Q: What does HSEsol give for CoPd3In2 in Cm, No. 8 (on the lattice of CoCu3In2)?
A: The calculated band gap is 0.00 eV.

Task: estimate the PBEsol+SOC result for Pb2CuWO6 in Fm-3m, No. 225.
Answer: net magnetic moment μ 0.10 μ_B/atom

Task: estimate the HSE result for Mo2IrO6 in P-3m1, No. 164 (at 2.5 GPa) (remark: not the ground state).
Answer: calculated band gap 0.00 eV

Task: estimate the HSE06+D3 result for Zr2IClBr4 in Cm (Cm order with 67% unlike pairs).
Answer: calculated band gap 1.10 eV

Q: What does r²SCAN give for a sheet of AlSe (+2% biaxial strain in its plane)?
A: The nearest-neighbor distance averaged over all atoms is 2.472 angstrom, the height difference Δz between the highest and lowest atoms is 4.785 angstrom, the minimum first-shell distance around Se is 2.472 angstrom and the distance from Se to its farthest first-shell neighbor is 2.472 angstrom.

Q: What does TM give for Ru4NiAl5 in C2/m?
A: The calculated band gap is 0.00 eV.

Q: What does SG4 give for TiTa2C in Cmmm?
A: The E_f is -0.36 eV atom⁻¹.

Q: What does PET-MAD-S 1.6 (machine-learned potential) give for Mg4S2SeTe in I-42m, No. 121 (remark: without LO-TO splitting)?
A: The ω_max(Γ) is 318 cm-1.

Task: estimate the MACE-MPA-0 (machine-learned potential) result for NbIr2Al5 in I4/mmm, No. 139.
Answer: E_f -0.64 eV atom⁻¹

Task: estimate the r²SCAN result for FeZr2Ga2 in P4/mbm, No. 127.
Answer: D(E) averaged from about 0.2 eV below to about 0.2 eV above E_F 0.623 states/eV per atom, spin polarization near E_F -14.03 % and largest local magnetic moment (spin contribution) 2.733 μB

Q: What does PBEsol+DMFT give for hexagonal perovskite BaNiO3?
A: The maximum PM-phase persistent d-shell moment is 0.000 μB and the largest instantaneous d-shell moment m_inst is 1.176 μB.

Q: What does GGA-PBEsol give for Cd2Zn4S5Te in P3, No. 143 (-4.5% biaxial strain in the (0001) plane)?
A: The calculated band gap is 1.35 eV.

Q: What does DFT-LDA give for CrBiO3 in Pm-3m (remark: not the ground state)?
A: The D(E) averaged from about 0.2 eV below to about 0.2 eV above E_F is 0.244 states/eV per atom, the spin polarization near E_F is 59.10 % and the largest local magnetic moment (spin contribution) is 2.447 μB.
When CrBiO3 (C2/c) is measured, the ordered moment is 2.55 μB (for Cr, by neutron diffraction).

Task: estimate the r²SCAN result for Mo2Mn in I4/mmm, No. 139 (on the lattice of Nb2Mn).
Answer: nearest-neighbor distance averaged over all atoms 2.687 angstrom and average of the 14 shortest interatomic distances from the Mo site 2.901 angstrom

Q: What does rVV10 give for ScZn3AlO6 in R3m, No. 160 (remark: doubtful: it includes the strain energy of another functional's geometry)?
A: The E_f is -2.44 eV atom⁻¹.

Task: estimate the r²SCAN result for CrRuIrGa in R3m, No. 160.
Answer: E_f -0.39 eV atom⁻¹

Task: estimate the HSE result for CsKCu2C4 in P4/mmm, No. 123 (+0.5% biaxial strain in the (001) plane).
Answer: lattice parameter a 4.661 angstrom, c-axis lattice parameter 19.82 angstrom, mass density 2.677 g/cc, nearest-neighbor distance averaged over all atoms 1.923 angstrom, minimum first-shell distance around Cs 3.353 angstrom and distance from Cs to its farthest first-shell neighbor 3.355 angstrom

Task: estimate the BEEF-vdW result for Ti2Fe2Rh2GaAl in P-4m2.
Answer: E_f -0.69 eV atom⁻¹

Task: estimate the GGA-PBEsol result for Sr2Zn4GeSi3 in P-4m2, No. 115 (+2% biaxial strain in the (001) plane).
Answer: D(E) averaged from about 0.2 eV below to about 0.2 eV above E_F 0.244 states/eV per atom, E_strain 6.075 meV per atom and half-trace of the in-plane stress tensor (compression negative) 2.404 GPa

Task: estimate the HSE result for Co3Al4 in I4/mmm, No. 139.
Answer: E_f -0.40 eV atom⁻¹

Task: estimate the r²SCAN result for CaZn3In in I4mm, No. 107 (+2% biaxial strain in the (100) plane).
Answer: calculated band gap 0.00 eV

Task: estimate the WC result for RuPd3 in Pm-3m, No. 221.
Answer: Poisson's ratio ν_H in the Hill approximation 0.321, longitudinal sound velocity v_l (polycrystalline) 5.498 km s⁻¹, polycrystalline shear wave velocity 2.825 km s⁻¹ and Debye temperature from elastic wave velocities 388.1 K

Task: estimate the r²SCAN result for Ag4Cd2SnGeS8 in Pm, No. 6 (at 3 GPa).
Answer: electron effective mass m* 0.16 m₀

Task: estimate the MACE-MPA-0 (machine-learned potential) result for V5Mn6Si in Cmmm, No. 65.
Answer: average volume per atom 11.8 Å³/atom